First-principles data

X2-Lu2SiO5 [C2/c] by DFT-r2SCAN -> bulk modulus 110 GPa; vs measured: bulk modulus 113 GPa (polycrystal, 295 K, impulse excitation)
Zr2Fe2Ni5 [C2/m] by DFT-r2SCAN -> bulk modulus 176 GPa
Nb2Pd3Se8 [Pbam] by r²SCAN+rVV10 -> bulk modulus 35 GPa
GdSiBr [P-3m1] by r²SCAN+rVV10 -> bulk modulus 37 GPa
PtAl5 [I4/mcm] by DFT-r2SCAN -> bulk modulus 112 GPa
Lu3Th [P63/mmc] by DFT-r2SCAN -> bulk modulus 48 GPa
CuMg24Zn7Te32 [P-42m] by r²SCAN+rVV10 -> bulk modulus 41 GPa
Pr2ZnBi4 [P-4m2] by r²SCAN+rVV10 -> bulk modulus 59 GPa
Mn15Ni16Ru [Fm-3m] by DFT-r2SCAN -> bulk modulus 156 GPa
KLaP2S6 [P21/c] by r²SCAN+rVV10 -> bulk modulus 29 GPa
Zr5CuSn3 [P63/mcm] by DFT-r2SCAN -> bulk modulus 118 GPa
Li2CdSn2 [I41/amd] by r²SCAN+rVV10 -> bulk modulus 43 GPa